When tetragonal Ag5FCl4 (space group I4/mmm, no. 139) is calculated with r2SCAN meta-GGA, the volume is 21.3 Å³ per atom.

Measurements on Se0.5Te0.5 (alloy, P3121) find an optical gap of 0.75 eV (approximate, nominal composition, optical absorption). When triclinic TeSe (space group P1, no. 1) is calculated with GLLB-SC, the theoretical band gap is 1.31 eV.

When tetragonal Ni2TiZrSi2 (space group P-4m2, no. 115) (using the ZrTiPt2Si2 cell parameters) is calculated with N12, the bulk modulus is 77 GPa.

We ran DFT (PBEsol) on rhombohedral ZrAl2BaO6 (space group R32, no. 155) (using the BaAl2TiO6 cell parameters) and found that its electron effective mass is 1.51 electron masses.

We ran r2SCAN+D3(BJ) on orthorhombic Cu2Te (copper(I) telluride) (space group Cmcm, no. 63) (+2% (010) biaxial strain, out-of-plane dimension fixed) and found that its density of states within about 0.2 eV of the Fermi level is 0.410 states/eV per atom, its energy relative to the unstrained cell is 3.383 meV/atom and its mean in-plane stress, positive in tension is 1.270 GPa.

When rhombohedral B3Al5As3Bi5 (space group R3m, no. 160) is calculated with r2SCAN meta-GGA, the formation energy is 0.24 eV per atom.

Experimentally, H4MnAs3NS6 (R3) has a volume of 17.63 Å³/atom (93 K, diffraction). We ran DFT (PBEsol) on rhombohedral H4MnAs3NS6 (space group R3, no. 146) and found that its volume is 16.9 Å³ per atom.

We ran WC on rhombohedral ordered Cd0.6Mg0.4Te (space group R3m, no. 160) and found that its hole mass (harmonic mean over directions) is 0.254 m_e.

When monoclinic Co4V3HfSi4 (space group Pm, no. 6) is calculated with DFT-LDA (remark: doubtful: it includes the strain energy of another functional's geometry), the formation energy is -0.72 eV per atom.

We ran DFT (PBEsol) on cubic AlRh4Nb (space group F-43m, no. 216) (using the NbCo4Al cell parameters) and found that its bulk modulus is 636 GPa.

We ran DFT (PBEsol) on rhombohedral GaAsO3 (space group R3m, no. 160) and found that its lowest optical phonon at the zone centre (negative if imaginary) is 187.2 cm⁻¹, its mean electronic relative permittivity is 4.204, its long-wavelength refractive index (mean over directions) is 2.050 and its birefringence (extraordinary less ordinary index) is -0.064.

We ran DFT (PBEsol) on monoclinic Sb2RuFeO6 (space group Cm, no. 8) and found that its theoretical band gap is 0.00 eV.

We ran r2SCAN meta-GGA on trigonal HgPbS2 (space group P3m1, no. 156) (at 2 GPa) (remark: doubtful) and found that its electron effective mass is 0.37 electron masses.

When orthorhombic Na2PbGeO4 (space group I222, no. 23) is calculated with r2SCAN meta-GGA, the volume is 13.9 Å³ per atom.

We ran MS-B86bl on Pt4GeSi (space group P4/mmm) (remark: doubtful: it includes the strain energy of another functional's geometry) and found that its formation energy is -0.60 eV per atom.

We ran PET-OMat-S+D3(BJ) (machine-learned potential) on orthorhombic Ag2SiSeTe2 (space group Cmc2_1, no. 36) (+0.8% biaxial strain parallel to (100)) and found that its volume is 27.7 Å³ per atom.

When trigonal ZnCd5S2Te4 (space group P3m1, no. 156) is calculated with HSE06 hybrid DFT, the volume is 30.8 Å³ per atom.

When monoclinic RhMgSi2 (space group P2_1/m, no. 11) is calculated with r2SCAN-L (remark: doubtful: it includes the strain energy of another functional's geometry), the formation energy is -0.39 eV per atom.

We ran rev-vdW-DF2 on monoclinic WTiZr2Si4 (space group Pm, no. 6) (+2.25% biaxial strain parallel to (001)) and found that its density of states within about 0.2 eV of the Fermi level is 0.594 states/eV per atom.

When CaAg2PbSSe3 (space group P1) (at 1.5 GPa) is calculated with HSE06 hybrid DFT, the theoretical band gap is 0.00 eV.

We ran DFT (PBEsol) on orthorhombic IrMn3Ti2Hf2 (space group Pmmm, no. 47) (-0.8% biaxial strain parallel to (100)) and found that its lattice constant a is 3.094 Å, its lattice constant b is 4.308 Å, its lattice constant c is 8.605 Å, its density is 11.72 g/cm³, its mean distance to the nearest neighbour is 2.622 Å and its shortest distance from Mn to its first shell of neighbours is 2.580 Å.

When tetragonal NbAl2BaO6 (space group I-42m, no. 121) (at 2 GPa) is calculated with r2SCAN meta-GGA, the lattice constant a is 5.223 Å, the lattice constant c is 7.671 Å, the density is 6.035 g/cm³, the mean distance to the nearest neighbour is 2.011 Å, the shortest distance from O to its first shell of neighbours is 1.918 Å and the longest distance from O to its first shell of neighbours is 2.090 Å.

We ran SevenNet-0 (machine-learned potential) on orthorhombic CuPtCo4 (space group Pmm2, no. 25) and found that its bulk modulus is 195 GPa.

When orthorhombic LiPd5 (space group Cmmm, no. 65) is calculated with PET-OMat-S (machine-learned potential), the volume is 14.8 Å³ per atom.

We ran r2SCAN meta-GGA on tetragonal GeSe2 (germanium diselenide) (space group I-42d, no. 122) (+1.6% biaxial strain parallel to (001)) and found that its volume is 28.6 Å³ per atom.

We ran PET-OMAD-S (machine-learned potential) on tetragonal GaAl2ZnLa (space group I4mm, no. 107) and found that its elastic constant C44 is 42.36 GPa, its Poisson's ratio (Hill average) is 0.277, its longitudinal speed of sound in a polycrystal is 4.657 km/s, its transverse speed of sound in a polycrystal is 2.585 km/s and its elastic Debye temperature is 319.5 K.

When tetragonal Au2Ti (space group I4/mmm, no. 139) (+0.75% biaxial strain parallel to (110)) is calculated with r2SCAN meta-GGA, the magnetic moment is 0.19 μB per atom.

When tetragonal LaAsSb (space group P4/nmm, no. 129) is calculated with TM, the volume is 26.4 Å³ per atom.

We ran rMS-RPBEl on Ti9Al3C2N (space group P-3m1) and found that its density of states within about 0.4 eV of the Fermi level is 0.771 states/eV per atom.

We ran MS-PBEl on orthorhombic Mg3As2O8 (space group Cmce, no. 64) and found that its hole mass (harmonic mean over directions) is 2.585 m_e.

We ran rVV10 on monoclinic Sn5Ag3 (space group Cm, no. 8) (remark: doubtful: it includes the strain energy of another functional's geometry) and found that its formation energy is 0.08 eV per atom.

We ran HSE06 hybrid DFT on rhombohedral Tl2BaSe2O8 (space group R-3m, no. 166) (strained +3.6% in shear between [0001] and [11-20]) and found that its mean distance to the nearest neighbour is 1.902 Å, its shortest distance from O to its first shell of neighbours is 1.639 Å and its longest distance from O to its first shell of neighbours is 1.643 Å.